Computed values

Calculations on the (001) surface of ScW2Mo in P4/nmm with r²SCAN yield a work function φ of 2.93 eV. Calculations on interstitial H in Sr3Ga3Ge2TaO14 in P321 with the study of a defect (r2SCAN, against HSE06's band edges) yield a defect formation energy for a midgap Fermi level, minimized over the allowed atomic chemical potentials of 0.43 eV. Calculations on Hf3ZrO8 in P-1 with r²SCAN (remark: without LO-TO splitting) yield a highest phonon wavenumber at q = 0 (without LO–TO splitting) of 766 cm-1. With r²SCAN, we obtain for Nb2O3 in P-1 a V/N of 11.5 Å³ per atom. Calculations on Ta17TiMnLi17O36 in Cm with HSEsol yield an E_form of -2.54 eV/atom. Calculations on the (001) surface of Cu2ZnSiTeSe3 in Cm with r²SCAN yield a surface energy σ of 0.37 J m⁻². With r2SCAN+rVV10, we obtain for Cs2SiP2 in Ibam a calculated density of 3.65 g/cm3, an energy above the lowest-energy combination of other phases of -110 meV per atom and a cohesive energy of 3.34 eV/atom. Calculations on Ru7Ta18 in I4/mmm with r²SCAN yield a modulus of elasticity in shear of 97 GPa and a Young's modulus of 256 GPa. Calculations on H_{i} in GaNaSiO4 in R3 with r2SCAN, against HSE06's band edges yield a donor energy level below the bottom of the conduction band of 1.53 eV, an acceptor level above the VBM of 4.39 eV, an energy separation between the deepest defect level and the nearest band edge of 1.53 eV and a defect formation energy of the +1 hydrogen interstitial at the valence band edge with respect to gaseous H2 of -2.28 eV. Calculations on Ag5Nb8O24 in P222 with r²SCAN yield a bulk modulus B_0 of 149 GPa. Calculations on Ti3Zn4O10 in C2/c with HSE06 yield a calculated minimum direct band gap of 4.02 eV, a calculated density of 5.01 g/cm3 and an energy above the lowest-energy combination of other phases of 24 meV per atom. Calculations on W9Ta2As in P4/nmm with PBEsol, for its lowest face yield a surface formation energy per unit area of 0.43 J m⁻² and a Φ of 4.40 eV. With r²SCAN, we obtain for a (10-11) slab of InPd8B in R-3 a surface energy σ of 1.61 J m⁻². With r2SCAN+rVV10, we obtain for AlPO4 in P-1 (spin-restricted) a V/N of 13.8 Å³ per atom. In the lab, AlPO4 (P3221) shows a volume of 12.88 Å³/atom (298 K, diffraction). Calculations on Hf16PtZn15O48 in P1 with HSE06 yield a V/N of 11.7 Å³ per atom. With r²SCAN, we obtain for Pt3Sc in P6_3/mmc a calculated density of 16.57 g/cm3, an energy above the lowest-energy combination of other phases of 19 meV per atom, a cohesive energy of 6.37 eV/atom and a D(E_F) of 0.69 per eV per atom.